compound  symmetry  system  functional  remark  result  experiment
GeSbSe3  R3m  -  HSE03+SOC  -  calculated band gap 0.00 eV  -
Zr3Rh2PdAl3  P-62m  -  PBEsol+DMFT  -  largest lasting moment of a d shell in the paramagnet 0.023 μB; largest instantaneous moment of a d shell 1.224 μB; mass enhancement of the quasiparticles 1.020  -
WMo6  R-3m  -  GGA-PBEsol  -  phonon-limited resistivity at 300 K 5.9 μΩ cm  -
ZnAs2  P-3m1  -  LDA  doubtful  density of states within about 0.4 eV of the Fermi level 0.385 states/eV per atom  -
Ti2Pt2GeSi  R3m  (0001)-plane biaxial strain: -3%, cell clamped out of plane  GGA-PBEsol  -  lowest optical phonon at the zone centre (negative if imaginary) 63.70 cm⁻¹  -
WC-type MoP  -  ε_biax = +1% in the (0001) plane  optB88-vdW  -  volume 14.9 Å³/atom  unstrained MoP (P-6m2): volume = 14.35 Å³/atom (diffraction)
NbAu2Zn3  P4/mmm  -  HSE  -  formation energy -0.18 eV/atom  -
FeCo2Ga  Fm-3m  -  GGA-PBEsol  -  formation energy -0.24 eV/atom  formation enthalpy = -103 kJ/mol (give or take 0.027, at 298 K, by direct synthesis calorimetry)
Al3AsSb2  P3m1  -2.4% biaxial strain in the (0001) plane  GGA-PBEsol  doubtful: two programs disagree under PBEsol  lattice thermal conductivity along the c axis at 300 K 22.81 W/(m K)  -
Tl2ZrF6  P-3m1  ε_biax = +3% in the (0001) plane  vdW-DF2  -  energy relative to the unstrained cell 5.284 meV/atom; mean in-plane stress, positive in tension 1.511 GPa  -
InFeB2O6  R-3  +1% [11-20] uniaxial strain  MACE-MPA-0 (machine-learned potential)  not the ground state  volume 10.1 Å³/atom  -
Pd4Au  Immm  ε_biax = +1.5% in the (010) plane  r²SCAN  -  volume 15.5 Å³/atom  -
Ba4MgSn  P4/mmm  -  GGA-PBEsol  -  calculated band gap 0.00 eV  -
anatase-type ZrO2  -  -  HSE  -  calculated band gap 5.59 eV  ZrO2 (phase not stated): band gap = 5.8 eV (gate oxide)
LaMg2Zn2  C2/m  -  LAK  doubtful: it includes the strain energy of another functional's geometry  formation energy -0.18 eV/atom  -
Ti4Mn  I4/m  -  HSE  without LO-TO splitting  highest zone-center phonon frequency 316 cm-1  -
LaIrPt  Imma  -  GGA-PBEsol  -  longitudinal speed of sound in a polycrystal 4.251 km/s; transverse speed of sound in a polycrystal 2.181 km/s; elastic Debye temperature 273.1 K  -
Al2SbBi  P-4m2  -  GGA-PBEsol  -  bulk modulus 48 GPa  -
CaCdO2  P3121  -  r²SCAN  -  formation energy -2.07 eV/atom  -
wurtzite BeS  P63mc  at 4 GPa  LDA  -  volume 13.4 Å³/atom  -
AcInSe2  R-3m  -  r²SCAN  -  mean electron effective mass 0.74 m_e  -
CdHg5Se2Te4  C2  -  Stillinger-Weber (force field)  -  volume 31.8 Å³/atom  -
Ta4TiN5  P-6m2  -  r²SCAN  -  density 13.22 g/cm³; mean distance to the nearest neighbour 2.203 Å; lattice constant a 2.931 Å; lattice constant c 14.22 Å; mean distance from the Ti site to its 6 nearest neighbours 2.185 Å  -
BaLa2Ni  R3m  -  MACE-MPA-0 (machine-learned potential)  -  formation energy -0.11 eV/atom  -